hcp Gd in P63/mmc was studied in HSEsol, where its G (polycrystalline average) equals 28.3 GPa, its E (polycrystalline average) equals 68.6 GPa, its Poisson coefficient ν in the isotropic approximation equals 0.212, its elastic stiffness constant C11 equals 80.9 GPa, its elastic stiffness constant C12 equals 25.4 GPa and its elastic stiffness constant C13 equals 16.2 GPa. As measured, it has a shear modulus of 22.3 GPa (hcp, 293 K), a Young's modulus of 54.8 GPa (CRC handbook value), a Poisson's ratio of 0.259 (α (hcp)), a C11 of 67.8 GPa (hexagonal, single crystal, 298 K), a C12 of 24.99 GPa (hexagonal, single crystal, 298 K) and a C13 of 20.73 GPa (single crystal, 300 K). Within BEEF-vdW, with its ensemble's spread, B2 ScPd is found to have a ΔEf of -0.88 eV/atom. In the lab, it shows a formation enthalpy of -179 kJ/mol.